Computed values

## hcp Fe in P63/mmc
SevenNet-0 (machine-learned potential) results
remark: without LO-TO splitting
highest Γ-point phonon frequency: 218 cm^-1

## LaTaN2O in Fmmm, orthorhombic, under uniaxial strain of -2% in the [010] direction
PET-MAD-S 1.6 (machine-learned potential) results
cell volume per atom: 12.9 Å³ per atom

## NiAs-type scandium monotelluride, +3% isotropic strain within the (0001) plane
DFT (LDA) results
DOS within ~0.2 eV of EF: 0.786 states/eV per atom

## CdZnSeTe in P3m1, +1.5% biaxial strain in the (11-20) plane
DFT-PBE results
lattice parameter along the a axis: 4.397 Å
unit-cell parameter c: 7.257 Å
ρ: 5.325 g cm⁻³
average nearest-neighbor distance ⟨dNN⟩: 2.596 Å
shortest Zn–X distance (X in the first shell): 2.506 Å
longest Zn bond length in the first coordination shell: 2.696 Å

## KAgTa2O6 in R32, rhombohedral
MACE-MPA-0 (machine-learned potential) results
remark: doubtful
lowest optical phonon frequency at Γ (imaginary shown as negative): 59.95 cm^-1

## Ti2N2O in Cmc21, orthorhombic, under uniaxial strain of -3% in the [100] direction
vdW-DF-cx results
calculated minimum vertical band gap: 2.151 eV

## NbZr2O6 in P-3m1, -0.5% biaxial strain in the (11-20) plane
DFT-PBE results
εzz (z normal to the (11-20) plane): 0.510 %

## CaZn2Sb2 in P-3m1, trigonal, at 2 GPa
DFT-PBE results
relative volume variation: -4.094 %

## h-ScN in P63/mmc, started as wurtzite
DFT-PBE results
B0: 161 GPa
measured: ScN (Fm-3m): bulk modulus 221 GPa (powder, synchrotron XRD in a diamond anvil cell to 53.9 GPa)

## δ-tungsten mononitride, at 16 GPa
DFT-PBE results
lattice parameter along the a axis: 2.826 Å
unit-cell parameter c: 2.874 Å
ρ: 16.53 g cm⁻³
average nearest-neighbor distance ⟨dNN⟩: 2.174 Å
shortest W–X distance (X in the first shell): 2.174 Å
longest W bond length in the first coordination shell: 2.174 Å
measured: WN (hexagonal, P-6m2) at ambient pressure: density 15940 kg/m³, or 15.94 g/cm³; WN (hexagonal, WC type (Bh), P-6m2): a = 2.893, c = 2.826 Å (possibly oxygen-containing)

## Ga3PAs2 in P3m1, trigonal
GW (G₀W₀@PBE) results
calculated Eg: 0.95 eV

## Zn5Sb in R32, rhombohedral
revPBE results
cell volume per atom: 20.1 Å³ per atom

## TaSi3C4 in P3m1
revPBE results
calculated Eg: 0.00 eV

## ZrTi2Zn2Sn2 in Fmmm, orthorhombic
PET-MAD-S 1.6 (machine-learned potential) results
Voigt–Reuss–Hill shear modulus: 61.17 GPa
Young's modulus E in the Hill approximation: 153.3 GPa

## Pt2Pd4GeSi2 in Amm2, orthorhombic, under uniaxial strain of +0.8% in the [001] direction
DFT-PBE results
lattice parameter along the a axis: 3.616 Å
length of lattice vector b: 10.98 Å
unit-cell parameter c: 6.825 Å
ρ: 11.57 g cm⁻³
average nearest-neighbor distance ⟨dNN⟩: 2.467 Å
shortest Pt–X distance (X in the first shell): 2.381 Å

## Cr2MoCN2 in Amm2, orthorhombic, at 4 GPa
DFT-r2SCAN results
N(EF): 0.555 states/eV per atom

## wurtzite gallium antimonide, +1% isotropic strain within the (0001) plane
DFT-PBEsol results
cell volume per atom: 29.0 Å³ per atom

## FeNi2 in I4/mmm
DFT-r2SCAN results
calculated Eg: 0.00 eV

## WMoCo5Ir in Amm2
SCAN results
calculated Eg: 0.00 eV

## TaNb2SbO10 in Pm
TPSS results
hole effective mass (harmonic mean over directions): 1.725 m_0

## In6Se7 in P21/m, monoclinic, under uniaxial strain of +0.8% in the [010] direction
DFT-r2SCAN results
strain energy per atom: 0.312 meV atom⁻¹
σ_uniaxial (tensile > 0): 0.494 GPa

## SiGe3C4 in P-43m, cubic, under uniaxial strain of +2% in the [001] direction
DFT-PBEsol results
calculated Eg: 1.53 eV

## cubic lead hafnate in Pm-3m, cubic, at 12 GPa
DFT-PBEsol results
lattice parameter along the a axis: 4.045 Å
ρ: 10.88 g cm⁻³
average nearest-neighbor distance ⟨dNN⟩: 2.190 Å
shortest O–X distance (X in the first shell): 2.022 Å
longest O bond length in the first coordination shell: 2.022 Å
relative volume variation: -5.692 %

## CaLa2TiO6 in P21/c, monoclinic
DFT (LDA) results
cell volume per atom: 13.1 Å³ per atom

## SnGe2Te3 in I4/mmm, tetragonal, at 4.5 GPa
PET-OMat-S (machine-learned potential) results
cell volume per atom: 26.6 Å³ per atom

## Pt2Mo-type VNi2, at 3 GPa
DFT-PBE results
lattice parameter along the a axis: 2.522 Å
length of lattice vector b: 3.550 Å
unit-cell parameter c: 7.577 Å
ρ: 8.242 g cm⁻³
average nearest-neighbor distance ⟨dNN⟩: 2.511 Å
shortest Ni–X distance (X in the first shell): 2.508 Å
measured: VNi2 (Immm): a = 2.559, b = 3.549, c = 7.641 Å (diffraction, on the paper's own axes)

## Ga2SbI in P-6m2
rev-vdW-DF2 results
ρ: 4.732 g cm⁻³
average nearest-neighbor distance ⟨dNN⟩: 2.793 Å
lattice parameter along the a axis: 4.065 Å
unit-cell parameter c: 19.03 Å
⟨d⟩ from the I site to its 3 NNs: 2.977 Å

## YRh2Si2 in I4/mmm, tetragonal, at 6 GPa
DFT-r2SCAN results
lowest optical phonon frequency at Γ (imaginary shown as negative): 147.7 cm^-1

## Ru3Pt in Imm2, orthorhombic, +1.5% isotropic strain within the (001) plane
DFT-PBEsol results
calculated Eg: 0.00 eV

## AuInSe2 in P3m1, trigonal
DFT-PBE results
cell volume per atom: 30.0 Å³ per atom

## magnesium orthosilicate in P-3m1, trigonal, under uniaxial strain of +1% in the [0001] direction
DFT-PBEsol results
remark: without LO-TO splitting
highest Γ-point phonon frequency: 944 cm^-1
measured: unstrained Mg2SiO4 (Fd-3m): highest zone-centre phonon 834 cm⁻¹ (Raman)

## Ti7Cu3Al4 in P4mm, tetragonal, -3% isotropic strain within the (001) plane
DFT-PBE results
εzz (z normal to the (001) plane): 3.358 %